First-principles data

| crystal | symmetry | case | theory | remark | volume per atom [Å³ per atom] | lab value |
|---|---|---|---|---|---|---|
| Hg4PbSeTe4 | R3m | - | MACE-MPA-0 (machine-learned potential) | - | 37.9 | - |
| AlMo | Cmme | - | EAM (force field) | doubtful: it relaxed to a cell whose proportions differ from the given one's by over 8% | 16.7 | - |
| zirconium titanate | Pc | - | PBE | - | 11.2 | - |
| Cd5Se4Te | Imm2 | - | PET-OMAD-S (machine-learned potential) | - | 29.3 | - |
| B4N3P | Amm2 | - | GFN1-xTB (tight binding) | - | 7.4 | - |
| Si4TaTi2Zr | Pmmm | (100) in-plane biaxial strain of -1.2% | PBEsol | - | 15.2 | - |
| AsKMg | P4/nmm | - | WC | - | 26.4 | - |
| AlB2-type magnesium diboride | - | - | PET-OMat-S (machine-learned potential) | - | 9.6 | volume = 9.68 Å³/atom (diffraction) |
| BiNbO6Pb2 | P4/mmm | - | PBE | - | 15.6 | - |
| Pb5STe4 | I4/mmm | (001) in-plane biaxial strain of -1% | GFN1-xTB (tight binding) | - | 28.2 | - |
| CaP2Zn2 | P-3m1 | uniaxially strained by -1% along [0001] | PET-MAD-S 1.6+D3(BJ) (machine-learned potential) | - | 18.5 | unstrained CaP2Zn2 (P-3m1): volume = 19.31 Å³/atom (diffraction) |
| As2Ga7P5 | R3m | (10-10) in-plane biaxial strain of +1.5% | SevenNet-0 (machine-learned potential) | - | 21.9 | - |
| FeNi | Pm-3m | - | SevenNet-0 (machine-learned potential) | - | 11.5 | FeNi (P4/mmm): volume = 11.49 Å³/atom (diffraction) |
| Bi4O3S3 | C2 | - | r2SCAN+D3(BJ)-ATM | - | 21.7 | - |
| C4GeSi5 | I-4 | (001) in-plane biaxial strain of -1% | rev-vdW-DF2 | - | 12.0 | - |
| Mo3S3Se5W | Pm | - | vdW-DF | - | 21.9 | - |
| AsBi2In2Lu | P-6m2 | under an applied pressure of 1 GPa | PET-MAD-S 1.6 (machine-learned potential) | - | 35.0 | - |
| InGaAs2 | P3m1 | - | PW91 | - | 26.6 | - |
| B1 barium monoxide | - | under an applied pressure of 2 GPa | PBEsol | - | 20.5 | - |
| RhSn | P213 | -0.5% uniaxial strain along [110] | LDA | - | 16.5 | unstrained RhSn (P213): volume = 16.92 Å³/atom (diffraction) |
| Ga2PSb | P-4m2 | P-4m2 order with 50% unlike pairs | PBEsol | - | 24.0 | - |
| AsGa2Sb | P3m1 | (0001) in-plane biaxial strain of +2% | PBE+D3(BJ) | - | 26.7 | - |
| ClIInNa | P4/mmm | - | PBEsol | - | 33.0 | - |
| AgCoSi2 | Pmn21 | - | r2SCAN | - | 14.9 | - |
| Cd2PtZn | P4/mmm | uniaxially strained by -1% along [001] | PBEsol | - | 17.2 | - |
| magnesium zirconium trioxide | P4mm | - | MACE-MPA-0+D3(BJ) (machine-learned potential) | - | 14.6 | - |
| In2AsP | P-4m2 | +1% uniaxial strain along [001] | GFN1-xTB (tight binding) | - | 27.3 | - |
| CdO2Zn | P4/mmm | - | PBE | - | 12.1 | - |
| trivanadium tetrasulfide | P63/m | uniaxially strained by -0.8% along [11-20] | PBE | - | 16.5 | unstrained V3S4 (P63/m): volume = 16.89 Å³/atom (100 K, diffraction) |
| Sr2Pb2O3S | Fmm2 | -1.6% biaxial strain in the (001) plane | rev-vdW-DF2 | - | 21.1 | - |
| AuIn4Sb5 | R3m | - | PBE | - | 35.0 | - |
| ZnSnO3 | R32 | +1% biaxial strain in the (0001) plane | MACE-MPA-0 (machine-learned potential) | - | 12.0 | - |